Computed values

When MgHg5Te6 in P3m1, no. 156 is calculated with PBEsol+D3(BJ) (remark: doubtful: it includes the strain energy of another functional's geometry), the heat of formation is -0.2 eV atom⁻¹. When Ti4Te5S in C2/m is calculated with PET-MAD-S 1.6 (machine-learned potential), the mean atomic volume is 24 Å³ per atom. When NbMnAs in P-62m is calculated with DFT (LDA) (remark: not the ground state; doubtful: it relaxed to a cell whose proportions differ from the given one's by over 8%), the DOS within ~0.2 eV of EF is 0.881 states/eV per atom, the spin polarisation near the Fermi level is -20.87 %, the G_VRH is 88.42 GPa, the VRH Young's modulus is 236.2 GPa, the single-crystal elastic constant C11 is 345.2 GPa and the single-crystal elastic constant C12 is 160.1 GPa. We ran LDA (VWN) on silicon(IV) selenide in P-3m1, no. 164 and found that its harmonic mean of the directional hole effective masses is 0.355 m_e. When In5GaAlP7 in R3m (+2.4% biaxial strain in the (0001) plane, other dimensions held) is calculated with DFT (r2SCAN), the effective mass of electrons is 0.10 m_e. We ran hybrid DFT (HSE06) on Ti4SnSiC2 in P-6m2 (+1% uniaxial strain along [11-20]) and found that its mean atomic volume is 14 Å³ per atom. We ran DFT-PBEsol on MnIrCoPb in F-43m, no. 216 and found that its magnetic moment is 1.3 μB per atom. When Rb2TiClBr5 in I4mm, no. 107 is calculated with optB88-vdW, the heat of formation is -1.9 eV atom⁻¹. When zircon-type ScPO4 in I41/amd (+2.4% uniaxial strain along [100]) is calculated with DFT (r2SCAN), the mean atomic volume is 11 Å³ per atom. Experiment gives unstrained ScPO4 (I41/amd) a volume of 10.43 Å³/atom (diffraction). When lutetium(III) oxide in Cmcm, no. 63 (biaxially strained by -2% in the (010) plane) is calculated with DFT-PBEsol, the optical transition energy (median) is 8.738 eV, the energy difference ΔE with respect to the unstrained lattice is 11.11 meV/atom and the avg. in-plane stress (+ = tension) is -6.940 GPa. When TlCu2InCl6 in R-3 is calculated with DFT-PBEsol, the heat of formation is -0.8 eV atom⁻¹. We ran DFT (r2SCAN) on ordered Mg0.5Zn0.5O in Pm, no. 6 and found that its mean atomic volume is 12 Å³ per atom. We ran MACE-MPA-0 (machine-learned potential) on CsHgNO3Cl2 in P63/mmc (-0.5% biaxial strain in the (10-10) plane) and found that its energy difference ΔE with respect to the unstrained lattice is -3.966 meV/atom and its avg. in-plane stress (+ = tension) is -0.182 GPa. When PbHfN2O8 in P-3, no. 147 is calculated with DD-r2SCANH, the computed smallest valence-to-conduction band gap at the same k-point is 6.618 eV. When V8O15 in P-1, no. 2 (+1.5% axial strain in the [010] direction) is calculated with SevenNet-l3i5 (machine-learned potential), the mean atomic volume is 11 Å³ per atom. Measurements on unstrained V8O15 (P-1) find a volume of 9.90 Å³/atom (diffraction). When monoclinic AgCNS (+3% axial strain in the [100] direction) is calculated with r2SCAN+rVV10, the computed smallest valence-to-conduction band gap at the same k-point is 2.947 eV. We ran MACE-MPA-0 (machine-learned potential) on NiCo2 in Fd-3m, no. 227 (cell parameters taken from RhCo2) and found that its longitudinal wave speed cL in a polycrystal is 5.398 km/s, its transverse acoustic velocity vT in polycrystalline form is 2.847 km/s and its ΘD (elastic) is 411.4 K. When WSO6 in Cmmm, no. 65 is calculated with TPSS (remark: doubtful), the harmonic mean of the directional hole effective masses is 2.512 m_e. We ran DFT (r2SCAN) on Cs2TiF2Br4 in C2/m (remark: doubtful) and found that its effective mass of electrons is 2.74 m_e. We ran DFT (LDA) on MgVF5 in C2/c, no. 15 (cell parameters taken from MgInF5) and found that its magnetic moment is 0.3 μB per atom. When AuIn in Pnma, no. 62 (+3.6% axial strain in the [100] direction) is calculated with r2SCAN+SOC, the DOS within ~0.2 eV of EF is 0.310 states/eV per atom and the axial stress under uniaxial loading (tensile positive) is 0.642 GPa. We ran DFT (r2SCAN) on Ta2Nb2Ir5 in Immm, no. 71 and found that its bulk modulus is 284 GPa. We ran WC on rock salt vanadium(IV) carbide in Fm-3m, no. 225 (remark: doubtful: it includes the strain energy of another functional's geometry) and found that its heat of formation is -0.5 eV atom⁻¹. In the lab, it shows a formation enthalpy of -100.8 kJ/mol (cubic, 298 K). When ordered Sn0.4Ge0.6S0.2Se0.8 in R3m, no. 160 is calculated with hybrid DFT (HSE06), the computed smallest valence-to-conduction band gap at the same k-point is 0.511 eV.